Simulation summary

Q: What does r2SCAN give for monoclinic Ga$_{2}$O$_{3}$ (biaxial ε$_{∥}$ = +3%, (010) plane)?
A: The volume is 11.1 Å³/atom.
Measurements on unstrained Ga2O3 (C2/m) find a volume of 10.44 Å³/atom (273 K, diffraction).

Task: estimate the HISS result for Ni5 V1 (Cmmm).
Answer: volume 10.5 Å³/atom

Q: What does r2SCAN give for Bi2 Ca1 Pt1 (P$\bar{6}$m2)?
A: The volume is 28.6 Å³/atom.

Q: What does HSE03+SOC give for Al1 Nb1 Ni1 Ru1 (I$\bar{4}$m2) (at 4 GPa)?
A: The volume is 13.6 Å³/atom.

Task: estimate the PET-OMAD-S (machine-learned potential) result for Cd3 In4 Mg1 Pt4 (P$\bar{4}$3m).
Answer: volume 21.3 Å³/atom

Task: estimate the PBEsol result for Sc2Ru2Al (Immm) (+1.6% biaxial strain in the (001) plane).
Answer: volume 17.5 Å³/atom

Q: What does LDA give for Ag1 Li1 Nb2 Pd2 (Amm2)?
A: The volume is 15.3 Å³/atom.

Q: What does r2SCAN give for ordered GaAs$_{0.25}$Sb$_{0.75}$ (R3m)?
A: The volume is 27.3 Å³/atom.

Q: What does PET-MAD-S 1.6 (machine-learned potential) give for Ca1 F1 N1 Sr1 (R3m)?
A: The volume is 17.6 Å³/atom.

Q: What does MS1 give for F1 H2 K2 Rb1 (I4/mmm) (biaxial ε$_{∥}$ = -0.75%, (001) plane)?
A: The volume is 22.9 Å³/atom.

Task: estimate the MACE-MPA-0 (machine-learned potential) result for Ba3 Lu4 O9 (R3) (biaxial ε$_{∥}$ = +1.2%, (10$\bar{1}$0) plane).
Answer: volume 16.7 Å³/atom
As measured, unstrained Ba3 Lu4 O9 (R3) has a volume of 16.24 Å³/atom (diffraction).

Task: estimate the SevenNet-0 (machine-learned potential) result for Ca1 N4 Si2 Zn1 (I$\bar{4}$).
Answer: volume 11.6 Å³/atom

Q: What does HISS give for Ag1 As2 Ga3 Te2 (P$\bar{4}$m2)?
A: The volume is 26.2 Å³/atom.

Q: What does r2SCAN give for Ag2HgGeS3Te (Cm)?
A: The volume is 25.0 Å³/atom.

Task: estimate the r2SCAN result for Cd1 Mg2 Se4 Zn1 (Pmm2).
Answer: volume 25.9 Å³/atom

Q: What does TM give for B4N2PAs (P3m1) (at 6 GPa)?
A: The volume is 8.9 Å³/atom.

Task: estimate the rMS-RPBEl result for ordered K$_{0.2}$Na$_{0.8}$I (R$\bar{3}$m).
Answer: volume 39.6 Å³/atom

Q: What does MACE-MPA-0+D3(BJ) (machine-learned potential) give for MgAsSe3 (R-3)?
A: The volume is 24.3 Å³/atom.

Q: What does PBEsol give for Ag2 Pd1 Sn1 (P4/mmm)?
A: The volume is 17.2 Å³/atom.

Q: What does r2SCAN+D3(BJ)-ATM+SOC give for Cs3Ag3Sb2 (R-3m)?
A: The volume is 36.7 Å³/atom.

Q: What does r2SCAN+SOC give for Sn2Ge3Se6 (C2)?
A: The volume is 25.5 Å³/atom.

Task: estimate the r2SCAN result for Cd4SSe2Te (P4mm).
Answer: volume 24.0 Å³/atom

Task: estimate the HSE06 result for Cu5 Si1 (P$\bar{6}$2m) ([11$\bar{2}$0] axis strained uniaxially by -3%).
Answer: volume 11.9 Å³/atom

Task: estimate the r2SCAN+rVV10+SOC result for Be1 Cd4 Se1 Te4 (I$\bar{4}$m2).
Answer: volume 30.7 Å³/atom